Computed values

| crystal | space group | theory | longitudinal acoustic velocity (v_L) [km s⁻¹] | transverse sound speed c_T [km s⁻¹] | Θ_D [K] | experiment |
|---|---|---|---|---|---|---|
| B1 lead sulfide | - | RPBE | 3.47 | 2.00 | 213 | longitudinal speed of sound = 3.46 km/s (NaCl type), transverse speed of sound = 2.05 km/s (from the shear modulus and density), Debye temperature = 227 K (200 K, calorimetric) |
| Heusler Ni2ZrSn | - | OFR2 | 5.14 | 2.40 | 320 | Debye temperature = 318 K (calorimetric, low-temperature specific heat) |
| type-IX clathrate Ba6Ge25 | - | DFT (PBE) | 3.47 | 1.94 | 216 | Debye temperature = 255 K (clathrate type-IX) |
| α-manganese orthosilicate | - | RPBE | 4.81 | 2.77 | 383 | longitudinal speed of sound = 6.988 km/s (olivine, single crystal, 298 K, Hill average of single-crystal constants, resonance), transverse speed of sound = 3.634 km/s (300 K, isotropic average, from elastic constants), Debye temperature = 535.2 K (olivine, single crystal, 298 K, from elastic constants, Hill average of single-crystal constants, resonance) |
| TlGaTe2 | I4/mcm | BEEF-vdW | 2.35 | 1.34 | 135 | Debye temperature = 155 K (TlSe type) |
| perovskite barium stannate | - | optB86b-vdW | 6.21 | 3.68 | 501 | longitudinal speed of sound = 6150 m/s, or 6.15 km/s (cubic, single crystal, 298 K), transverse speed of sound = 3814 m/s (cubic, ceramic, ultrasonic pulse-echo), Debye temperature = 497 K (cubic, single crystal, calorimetric) |
| alpha-cesium chloride | Pm-3m | AM05 | 2.52 | 1.42 | 139 | longitudinal speed of sound = 2.82 km/s (CsCl type, 286 K, Hill average from single-crystal constants, ultrasonic pulse), transverse speed of sound = 1.586 km/s (CsCl type, 298 K, Hill average from single-crystal constants, ultrasonic pulse), Debye temperature = 159 K (CsCl structure, 298 K, from elastic constants, from room-temperature elastic constants) |
| face-centered cubic lead | - | DFT (PBEsol) | 2.37 | 1.05 | 111 | longitudinal speed of sound = 2160 m/s (293 K), transverse speed of sound = 0.69 km/s (298 K), Debye temperature = 105 K (0 K, from elastic constants) |
| wüstite (iron(II) oxide) | - | DFT-LDA | 6.92 | 3.43 | 547 | longitudinal speed of sound = 6.35 km/s (rock salt, polycrystal), transverse speed of sound = 3.06 km/s (rock salt, polycrystal), Debye temperature = 494 K (cubic, 298 K, from elastic constants, Fe1-xO, velocity of sound) |
| CsCl-type CsBr | Pm-3m | revPBE+D3 | 2.28 | 1.33 | 126 | longitudinal speed of sound = 2.464 km/s (CsCl structure, polycrystal, derived from elastic constants and density, VRH average), transverse speed of sound = 1.408 km/s (CsCl type, single crystal, 298 K, Hill average of single-crystal constants, ultrasonic pulse), Debye temperature = 118 K (CsCl type, 298 K, diffraction, X-ray Debye-Waller factors) |
| hafnium indium carbide MAX phase | P63/mmc | BEEF-vdW | 4.77 | 2.89 | 363 | Debye temperature = 330 K (211 MAX phase, calorimetric) |
| PdPb2 | I4/mcm | revTPSS | 3.02 | 1.41 | 166 | Debye temperature = 147 K (single crystal, calorimetric, normal-state low-temperature specific heat) |